Computed values

formula & space group & lab value & functional & volume [A^3/atom] \\
\hline
Hf$_{2}$N$_{2}$S & Immm, #71 & - & DFT (r2SCAN) & 16.6 \\
BeSO4 & I-4 & volume 11.59 Å³/atom (diffraction) & DFT (r2SCAN) & 11.6 \\
Li$_{8}$NbO$_{6}$ & P$\bar{1}$, #2 & - & DFT (r2SCAN) & 8.6 \\
WO$_{3}$ & Pbcm, #57 & WO3 (P21/c): volume 13.24 Å³/atom (diffraction) & DFT (r2SCAN) & 14.0 \\
BiAlO$_{3}$ & Pcca, #54 & - & DFT (r2SCAN) & 13.3 \\
MnCrAsO$_{6}$ & P4$_{2}$nm, #102 & - & r2SCAN+U & 9.4 \\
rhodarsenide (Rh$_{2}$As) & - & - & DFT (r2SCAN) & 14.3 \\
PtP2S6 & C2 & - & r2SCAN+rVV10 & 20.7 \\
CsCeS2 & R-3m & - & r2SCAN+rVV10 & 31.5 \\
ordered Hf$_{0.75}$Zr$_{0.25}$O$_{2}$ & P1, #1 & - & DFT (r2SCAN) & 11.2 \\
Cu$_{2}$CdGeTe$_{2}$Se$_{2}$ & C2, #5 & - & r2SCAN+rVV10 & 25.4 \\
Ba$_{2}$FeRuO$_{6}$ & Fm$\bar{3}$m, #225 & - & r2SCAN+U & 12.9 \\